DFT results

Calculations on the (101) surface of Fe-Bi compound FeBi2 in No. 140 (film thickness 10.9 Å) with hybrid DFT (HSE06) yield a calculated band gap of 0.0 eV.
Calculations on In4Sb3AsSn4S4 in No. 160 with DFT-PBEsol yield a calculated band gap of 0.0 eV.
With hybrid DFT (HSE06), we obtain for the (010) surface of Hf2Mo3Ge4 in P21/c (10.2 Å film) a calculated band gap of 0.0 eV.
Calculations on the (10-10) surface of Y2ZrIr3 in P63/mmc (14.6 Å film) with HSEsol yield a calculated band gap of 0.0 eV.
Calculations on the (11-20) surface of SrSn2Te3 in P-3m1 (11.3 Å film) with hybrid DFT (HSE06) yield a calculated band gap of 0.8 eV.
With rVV10, we obtain for a sheet of In3SeF7 in P3m1 (2 layers) a calculated band gap of 2.1 eV.
Calculations on an Ac2S2Te(11-20) slab in No. 164 (film thickness 9.7 Å) with TASK yield a calculated band gap of 3.3 eV.
Calculations on an ordered Hf0.5Ti1.5Mn(110) slab in No. 123 (film thickness 8.5 Å) with hybrid DFT (HSE06) yield a calculated band gap of 0.0 eV.
With DFT-PBEsol, we obtain for a (001) film of IrNiO4 (about 10 Å thick (on the ordered crystal's own axes), with S for the outermost O) a calculated band gap of 0.0 eV.
With hybrid DFT (HSE06), we obtain for the (110) surface of Rh-Ni-Ga compound Rh3NiGa2 in No. 123 (film thickness 8.4 Å) a calculated band gap of 0.0 eV.
Calculations on the (10-10) surface of CoPtCu4 in P-3m1 (13.5 Å film) with DFT-PBEsol yield a calculated band gap of 0.0 eV.
With hybrid DFT (HSE06), we obtain for a (100) film of SrMg2Ag4 (about 11 Å thick (on the ordered crystal's own axes), with Zn for the outermost Ag) a calculated band gap of 0.0 eV.
Calculations on MnPd4 in I4/m with PBEsol+SOC (remark: not the ground state) yield a calculated band gap of 0.0 eV.
Calculations on the (11-20) surface of Y3C2 (yttrium carbide) in No. 166 (film thickness 9.0 Å) with r2SCAN+SOC yield a calculated band gap of 0.0 eV.
With r2SCAN+D3(BJ), we obtain for ordered Bi2S1.5Te1.5 in No. 8 a calculated band gap of 0.6 eV. Measurements on Bi2S1.5Te1.5 (alloy, R-3m) find a band gap of 0.2 eV (ARPES at 10-80 K).
Calculations on PtBiS (platinum bismuth sulfide) in No. 198 with HSEsol+SOC yield a calculated band gap of 0.0 eV.
Calculations on the (100) surface of Y3GeC in Cmcm (5.5 Å film) with DFT (LDA) yield a calculated band gap of 0.0 eV.
Calculations on an ordered SrMg0.5Zn0.5Bi2(100) slab in No. 119 (film thickness 11.4 Å) with HISS yield a calculated band gap of 0.0 eV.
With HSE12s, we obtain for a sheet of NiTa2S6 in C2/m (1 layer) (remark: doubtful) a calculated band gap of 0.4 eV.
With hybrid DFT (HSE06), we obtain for a zirconium(IV) fluoride(001) slab in No. 14 (film thickness 11.5 Å) a calculated band gap of 7.1 eV.
Calculations on CaPbOPo in P4/nmm with hybrid DFT (HSE06) yield a calculated band gap of 1.6 eV.
Calculations on the Ir-Zn compound Ir3Zn2 in No. 166 with SOGGA yield a calculated band gap of 0.0 eV.
Calculations on the (010) surface of Y4ZnGa3 in Imm2 (8.6 Å film) with DFT-PBEsol yield a calculated band gap of 0.0 eV.
Calculations on TiMnCo2 in P4/mmm with DFT-PBEsol yield a calculated band gap of 0.0 eV.
Calculations on Pd3Pb in R-3m with AM05 yield a calculated band gap of 0.0 eV.
Calculations on an ordered PbS0.25Se0.75(010) slab in No. 12 (film thickness 6.4 Å) with HISS yield a calculated band gap of 0.6 eV.
Calculations on ErNi2Ge2 in I4/mmm with hybrid DFT (HSE06) yield a calculated band gap of 0.0 eV.
Calculations on an ordered In0.8Ga0.2As0.2Sb0.8(010) slab in No. 44 (film thickness 9.0 Å) with HISS yield a calculated band gap of 1.2 eV.
With HSEsol, we obtain for an ultrathin sheet of MnTa2S6 (manganese tantalum sulfide) in No. 12 (2 ML) a calculated band gap of 0.0 eV.
With HISS+SOC, we obtain for the (001) surface of Rh2B in Pnnm (4.7 Å film) a calculated band gap of 0.0 eV.
Calculations on the Fe-Co-Pt compound FeCo2Pt in No. 119 with HISS yield a calculated band gap of 0.0 eV.
Calculations on the (110) surface of Ag2CuIn4 in C2/m (4.1 Å film) with HSE12s yield a calculated band gap of 0.0 eV.